First-principles data

spinel N4Sn3
functional: MS2
compression modulus: 182 GPa
expt.: bulk modulus 158 GPa (powder, high-pressure X-ray diffraction in argon)

cubic Fe4ScY (space group F-43m, no. 216)
functional: r2SCAN
compression modulus: 102 GPa

α-GeTe
functional: LDA
compression modulus: 47 GPa
expt.: bulk modulus 49.9 GPa

orthorhombic NiPY2 (space group Amm2, no. 38)
functional: r2SCAN
compression modulus: 94 GPa

rhombohedral IrO3Sr (space group R-3c, no. 167)
functional: r2SCAN
compression modulus: 190 GPa
expt.: IrO3Sr (Pnma): bulk modulus 187.1 GPa